First-principles data

Compound, Space group, experiment, Method, Volume [Å3/atom]
Cs2PoCl6, Fm-3m, -, r2SCAN+rVV10, 31.8
LaHI2, P63/mmc, -, r2SCAN+rVV10, 29.9
germanium disulfide, P42/nmc, GeS2 (I-42d): volume 22.88 Å³/atom (diffraction), r2SCAN+D4, 22.4
Ag4P2O7, Cm, -, r²SCAN, 14.9
AgCoF5, C2/c, "volume 13.41 Å³/atom (293 K, diffraction)", r2SCAN+U, 12.6
Ti3W2B10, R-3m, -, PBE, 8.8
KLi2Te2, I4/mmm, -, PBE, 28.5
rubidium tetrachloromanganate(II), I4/mmm, volume 29.40 Å³/atom (diffraction), r2SCAN+U+rVV10, 28.9
tin tetrabromide, P21/c, volume 38.96 Å³/atom (diffraction), r2SCAN+rVV10, 35.5
Ir3Ge4Si3, Im-3m, -, PBE, 16.2
C5H3N2Cl5, P1, -, r2SCAN+D4, 15.7
Cs2CN2, C2/m, -, r²SCAN, 24.2
Hg2ThF6, Ibam, -, r2SCAN+rVV10, 16.8
tetraarsenic hexoxide, R3c, As4O6 (P21/c): volume 15.30 Å³/atom (diffraction), HSE06+D3, 17.1
TaCo7P2, I4/mmm, -, r²SCAN, 11.4
Mg5Pb, R3, -, r²SCAN, 24.1
BaLaCuSe3, Cmcm, -, r²SCAN, 28.1
Cs2MnVBr6, Fm-3m, -, PBE, 31.4
H4POBr, P1, -, r2SCAN+D4, 14.6
H2Cl2O5, P1, -, r²SCAN, 14.6
Mn2CuBe6, P-3m1, -, r²SCAN, 9.3
CsCu2IBr2, P21/m, -, r2SCAN+rVV10, 29.7
KLa(CO3)2, R-3, -, r2SCAN+rVV10, 15.0
CrV2O6, P42/mnm, -, r2SCAN+U, 9.8